DFT results

cubic antiperovskite Ca₃GeO, tantalum-for-calcium substitution, 1 in every 24 substituted | DFT-HSE06 | calculated widest gap near the Fermi level 0.303 eV | calculated gap between filled and empty levels 0.303 eV | net spin moment of the cell 3 μB | largest spin moment on one atom 1.440 μB [measured: undoped Ca3GeO (Imma): band gap = 0.8 eV (powder, diffuse reflectance)]
Ti₂Pt₃Cu₃ (R32, rhombohedral) | PET-OMat-S (machine-learned potential) | lowest optical phonon at the zone centre (negative if imaginary) 55.72 cm⁻¹
PbCdSn₂Te₄ (Imma, orthorhombic) | DFT (LDA) (remark: doubtful: it includes the strain energy of another functional's geometry) | formation energy -0.29 eV/atom
FeGe2 (I4/mcm), In substituting for Ge, 1 in 16 | DFT-r2SCAN (remark: doubtful) | net spin moment of the cell 14.32 μB
Ti₆O(0 1 0) surface (Cmmm, orthorhombic), 8.1 Å slab | DFT-r2SCAN | work function 3.46 eV
CaGeO₃ perovskite (Pnma, orthorhombic), bismuth-for-germanium substitution, 1 in every 8 substituted | WC | net spin moment of the cell 0.988 μB | largest spin moment on one atom 0.165 μB
SrCaIr₂In₈ (Pmm2, orthorhombic) | PET-MAD-S 1.6 (machine-learned potential) | bulk modulus 67 GPa
Li₆TaBiO₈ (Fmm2, orthorhombic) | DFT-PBEsol | volume 9.8 Å³/atom
AgZnGa (P3m1, trigonal) | BEEF-vdW | volume 17.7 Å³/atom
CaRu6P4 (P-6m2) | DFT-r2SCAN | lattice constant a 6.946 Å | lattice constant c 3.663 Å
Al4PAs2Sb (I-42m), (100) surface, 14.4 Å film | r2SCAN+rVV10 | ionization potential 5.17 eV
Cd5ZnTe6 (P31m), (10-10) surface, 6.8 Å film | MACE-MPA-0 (machine-learned potential) | surface energy 0.16 J/m2